Computed values

tetragonal RuPdAl2 [#123]; r²SCAN; shear modulus 113 GPa; Young's modulus 285 GPa
rhombohedral graphite (C) [R-3m]; r²SCAN+rVV10; volume 9 Å³ per atom [experiment: volume 8.74 Å³/atom (diffraction)]
rhombohedral NaBi2CuTe4 [#160]; r²SCANh; theoretical band gap 1.1 eV
orthorhombic Ca2AgCuO4 [#64]; an independent-particle absorption spectrum (r²SCAN, shifted to HSE06's gap); theoretical height of the onset of absorption above the band gap 0.10 eV; birefringence at 589 nm 1.906; refractive index at 589 nm 2.86
YCu2Si2 [I4/mmm], (102) surface; r²SCAN; work function 3.6 eV
trigonal CuZnS2 [#156]; r²SCAN; energy of formation -0.6 eV per atom
hexagonal ordered Ta0.5Nb0.5N [#187]; r²SCAN; density 11.58 g/cm³; energy above competing phases 16 meV/atom; cohesive energy 7.33 eV/atom; states at Fermi level 0.04 per eV per atom
orthorhombic NdScCr2B8 [#38]; r²SCAN (remark: 4f moments left out); largest atomic moment 1.70 μB; magnetisation 0.00 T; size of the spin polarisation at Fermi level 0.00 %; lead of parallel spins over the best other order -231.8 meV per magnetic atom
rhombohedral Sr3Si4As [#166]; r²SCAN+rVV10; width of the hyperbolic range of photon energy 0.00 eV; chroma C* 2; lightness L* 67; redness a* -2; yellowness b* -1; least plasma energy over polarisations 1.13 eV
rock salt dysprosium monoarsenide; r²SCAN+rVV10; volume 24 Å³ per atom [experiment: volume 24.14 Å³/atom (diffraction)]
rhombohedral Pb7Mn2Si6O21 [#155]; r²SCAN; energy of formation -2.3 eV per atom
tetragonal Hf2WTe2 [#139]; r²SCAN+rVV10; energy of formation -0.5 eV per atom
monoclinic BiScS2 [#15]; r²SCAN+rVV10; volume 24 Å³ per atom
orthorhombic Al2SiO5 [#58], temperature: 600; HSE; lattice thermal conductivity in its best direction at 600 K by the Boltzmann equation in HSE06 6.85 W/(m K); mean lattice thermal conductivity with one isotope of each element at 600 K by the Boltzmann equation in HSE06 5.35 W/(m K); share of the heat-carrying phonons' scattering that is by four-phonon collisions at 600 K by the Boltzmann equation in HSE06 10.7 %; free path beyond which half of the heat is carried at 600 K by the Boltzmann equation in HSE06 18.6 nm; lattice thermal conductivity along a at 600 K by the Boltzmann equation in HSE06 3.66 W/(m K); lattice thermal conductivity along b at 600 K by the Boltzmann equation in HSE06 5.47 W/(m K)
rhombohedral Ti2PTe2 [#166], spin-orbit: if heavy; the Boltzmann equation for a metal (on r²SCAN's electron-phonon coupling, with PBEsol's spin-orbit correction); phonon-limited resistivity at 300 K in r2SCAN, with any correction for spin-orbit coupling 56.33 μΩ cm; phonon-limited resistivity at 300 K along the best direction 40.04 μΩ cm; ratio of the highest to the lowest resistivity by direction 7.53; mean free path of electrons at 300 K in r2SCAN, with any correction for spin-orbit coupling 4.5 nm; Drude lifetime of the electrons at 300 K in r2SCAN, with any correction for spin-orbit coupling 9.6 fs; resistivity at 300 K of a square wire 8 nm wide in r2SCAN, with any correction for spin-orbit coupling 55.8 μΩ cm
monoclinic Li2NiGeO4 [#12]; HSE; volume 9 Å³ per atom